KVWO6 (space group Ima2) / PBE+U / a: 7.067 Å / b: 10.34 Å / c: 7.349 Å
LaAuS2 (space group Pc) / r²SCAN / a: 4.491 Å / c: 7.085 Å / mass density: 5.846 g/cm3 / average nearest-neighbor distance: 2.572 Å / angle β between the conventional lattice vectors a and c: 128.8 deg
tetragonal NpRh2Ge2 (space group I4/mmm), uniaxially strained by +1.5% along [001] / GGA-PBEsol / a: 4.030 Å / c: 10.58 Å / mass density: 11.36 g/cm3 / average nearest-neighbor distance: 2.575 Å / smallest first-neighbour distance of rhodium: 2.438 Å / longest Rh bond length in the first coordination shell: 2.438 Å
orthorhombic Cu2CoS3 (space group Pmmn), uniaxially strained by -0.5% along [001] / r²SCAN / a: 3.749 Å / b: 11.23 Å / c: 5.087 Å / mass density: 4.375 g/cm3 / average nearest-neighbor distance: 2.147 Å / smallest first-neighbour distance of copper: 2.229 Å
monoclinic Pt5Cu7 (space group Cm) / r²SCAN / a: 11.29 Å / b: 3.760 Å / c: 8.382 Å / mass density: 14.86 g/cm3 / average nearest-neighbor distance: 2.567 Å / angle β between the conventional lattice vectors a and c: 116.8 deg
rhombohedral Ag3Pd3Sn2 (space group R3m) / r²SCAN / a: 4.598 Å / c: 22.60 Å / mass density: 10.60 g/cm3 / average nearest-neighbor distance: 2.781 Å / smallest first-neighbour distance of tin: 2.761 Å / longest Sn bond length in the first coordination shell: 3.330 Å
orthorhombic ordered Sn0.5Ge0.5Se0.5Te0.5 (space group Pmmm), under 1 GPa pressure / r²SCAN / a: 5.972 Å / b: 5.978 Å / c: 5.981 Å / mass density: 6.188 g/cm3 / average nearest-neighbor distance: 2.986 Å / smallest first-neighbour distance of tin: 2.986 Å
hexagonal NbS2 (space group P-6m2) / r2SCAN+D3(BJ) / a: 3.330 Å / c: 24.01 Å / mass density: 4.524 g/cm3 / average nearest-neighbor distance: 2.470 Å / smallest first-neighbour distance of sulfur: 2.467 Å / longest S bond length in the first coordination shell: 2.473 Å; vs lab value: NbS2 (P-6m2): a = 3.31 Å (film, 1 layer); NbS2 (rhombohedral, R3m): density 4.4 g/cm³ (298 K)
tetragonal Sr3V2Se7 (space group I4/mmm), under 1.5 GPa pressure / GGA-PBEsol / a: 4.686 Å / c: 26.07 Å / mass density: 5.322 g/cm3 / average nearest-neighbor distance: 2.605 Å / smallest first-neighbour distance of vanadium: 2.369 Å / longest V bond length in the first coordination shell: 2.446 Å
tetragonal Sc2Ti2BiSb (space group I4mm) / r²SCAN / a: 4.074 Å / c: 15.56 Å / mass density: 6.641 g/cm3 / average nearest-neighbor distance: 2.912 Å
tetragonal V5Ru3 (space group P4/mmm), under biaxial strain of +0.75% in the (001) plane / r²SCAN / a: 2.986 Å / c: 11.98 Å / mass density: 8.674 g/cm3 / average nearest-neighbor distance: 2.579 Å / smallest first-neighbour distance of ruthenium: 2.597 Å / longest Ru bond length in the first coordination shell: 2.599 Å
tetragonal Ag3CuS2 (space group I41/a), under biaxial strain of +1.6% in the (001) plane / r²SCAN / a: 9.350 Å / c: 10.73 Å / mass density: 6.389 g/cm3 / average nearest-neighbor distance: 2.333 Å / smallest first-neighbour distance of silver: 2.418 Å / longest Ag bond length in the first coordination shell: 2.875 Å; vs lab value: unstrained Ag3CuS2 (jalpaite, I41/amd): density 6.78 g/cm³ (X-ray density)
trigonal LaMnSbO6 (space group P312), under biaxial strain of -2% in the (0001) plane / GGA-PBEsol / a: 5.020 Å / c: 5.297 Å / mass density: 5.913 g/cm3 / average nearest-neighbor distance: 1.957 Å / smallest first-neighbour distance of manganese: 1.888 Å / longest Mn bond length in the first coordination shell: 1.888 Å
Ba2TlPCl2 (space group P-6m2), +4.5% biaxial strain in the (0001) plane / r²SCAN / a: 4.700 Å / c: 11.62 Å / mass density: 4.338 g/cm3 / average nearest-neighbor distance: 3.285 Å / smallest first-neighbour distance of barium: 3.243 Å / (0001) out-of-plane strain: -2.619 %
orthorhombic Ti4PtNiAl6 (space group Imm2), under biaxial strain of +0.5% in the (001) plane / r²SCAN / a: 3.906 Å / b: 3.926 Å / c: 23.69 Å / mass density: 5.551 g/cm3 / average nearest-neighbor distance: 2.720 Å / smallest first-neighbour distance of titanium: 2.689 Å
orthorhombic Hf2TaGe6 (space group C222) / r²SCAN / a: 5.036 Å / b: 8.775 Å / c: 6.919 Å / mass density: 10.58 g/cm3 / average nearest-neighbor distance: 2.705 Å
triclinic SnSiGeO6 (space group P1), under biaxial strain of +0.8% in the (010) plane / r²SCAN / a: 4.917 Å / b: 5.165 Å / c: 5.802 Å / mass density: 4.021 g/cm3 / average nearest-neighbor distance: 1.699 Å / smallest first-neighbour distance of silicon: 1.615 Å
orthorhombic ordered Hg0.75Zn0.25S0.5Se0.5 (space group Cmm2), uniaxially strained by -1% along [100] / r²SCAN / a: 8.257 Å / b: 8.418 Å / c: 5.963 Å / mass density: 7.125 g/cm3 / average nearest-neighbor distance: 2.466 Å / smallest first-neighbour distance of zinc: 2.339 Å
Pd2B (space group Pnnm), -1.6% uniaxial strain along [010] / r²SCAN / a: 4.775 Å / b: 5.051 Å / c: 3.164 Å / mass density: 9.734 g/cm3 / average nearest-neighbor distance: 2.114 Å / smallest first-neighbour distance of boron: 2.114 Å; vs lab value: Pd2B (Pnnm): a = 4.692, b = 5.127, c = 3.11 Å (diffraction, on the paper's own axes); unstrained Pd2B (orthorhombic, Pnnm): density 9.93 g/cm³ (theoretical density from lattice)
ilmenite-type MnGeO3 (space group R-3), under biaxial strain of -1.5% in the (0001) plane / r²SCAN / a: 4.941 Å / c: 14.55 Å / mass density: 5.685 g/cm3 / average nearest-neighbor distance: 1.906 Å / smallest first-neighbour distance of manganese: 2.073 Å / longest Mn bond length in the first coordination shell: 2.313 Å; vs lab value: unstrained MnGeO3 (R-3): a = 5.015, c = 14.324 Å (X-ray diffraction); unstrained MnGeO3 (orthopyroxene (enstatite type), Pbca): density 4.777 g/cm³ (X-ray lattice constants)
cubic MnZr3O4F6 (space group Fm-3m) / PBE+U / a: 10.86 Å
monoclinic Ca2ZnNSb (space group P21/m), under biaxial strain of -0.5% in the (100) plane / HSE / a: 6.969 Å / b: 4.005 Å / c: 8.248 Å / mass density: 4.262 g/cm3 / average nearest-neighbor distance: 2.249 Å / smallest first-neighbour distance of antimony: 2.571 Å
LiFe3C (space group Pm-3m) / GGA-PBEsol / a: 3.733 Å / mass density: 5.951 g/cm3 / average nearest-neighbor distance: 2.021 Å
rhombohedral Ni2Te3 (space group R-3m), under 4.5 GPa pressure / r2SCAN+rVV10 / a: 3.793 Å / c: 48.35 Å / mass density: 8.274 g/cm3 / average nearest-neighbor distance: 2.507 Å / mean bond length between the Te site and its 3 nearest neighbours: 2.520 Å; vs lab value: NiTe1.5 (alloy) at ambient pressure: density 7.87 g/cm³ (powder, X-ray density)
C4H3N3 (space group Pc) / HSE06+D3 / a: 5.684 Å / b: 3.808 Å / c: 10.15 Å / mass density: 1.420 g/cm3 / average nearest-neighbor distance: 1.137 Å / angle β between the conventional lattice vectors a and c: 97.70 deg; vs lab value: a = 5.723, b = 3.696, c = 10.244 Å (158 K, on the paper's own axes)
hexagonal SrRuO3 (space group P63mc), under 15 GPa pressure / r²SCAN / a: 5.264 Å / c: 4.899 Å / mass density: 6.688 g/cm3 / average nearest-neighbor distance: 2.096 Å / smallest first-neighbour distance of ruthenium: 1.961 Å / longest Ru bond length in the first coordination shell: 1.971 Å; vs lab value: SrRuO3 (orthorhombic perovskite, Pnma) at ambient pressure: density 6518 kg/m³, or 6.518 g/cm³
Hf2Ti2Al3 (space group P6/mmm) / r²SCAN / a: 5.243 Å / c: 5.155 Å / mass density: 7.222 g/cm3 / average nearest-neighbor distance: 2.665 Å / smallest first-neighbour distance of aluminum: 2.621 Å / longest Al bond length in the first coordination shell: 2.989 Å
triclinic ordered RbKAgAs0.5P0.5 (space group P1) / r²SCAN / a: 6.050 Å / b: 6.306 Å / c: 6.613 Å / mass density: 3.879 g/cm3 / average nearest-neighbor distance: 2.947 Å
HfScIr2 (space group Fm-3m) / r²SCAN / a: 6.489 Å / mass density: 14.78 g/cm3 / average nearest-neighbor distance: 2.810 Å
tetragonal Ba2MnZn2As2O2 (space group I4/mmm), ISPIN = 1 / GGA-PBEsol / a: 3.873 Å / c: 21.90 Å / mass density: 6.492 g/cm3 / average nearest-neighbor distance: 2.368 Å; vs lab value: Ba2MnZn2As2O2 (I4/mmm): a = 4.234 Å
HgTl2PbBr4 (space group C2/m), -1% biaxial strain in the (100) plane / r²SCAN / a: 14.06 Å / b: 4.485 Å / c: 9.363 Å / mass density: 6.855 g/cm3 / average nearest-neighbor distance: 3.131 Å / smallest first-neighbour distance of mercury: 3.512 Å
AgOF (space group C2/m) / r²SCAN / a: 4.808 Å / b: 4.802 Å / c: 7.602 Å / mass density: 5.514 g/cm3 / average nearest-neighbor distance: 1.893 Å / angle β between the conventional lattice vectors a and c: 101.3 deg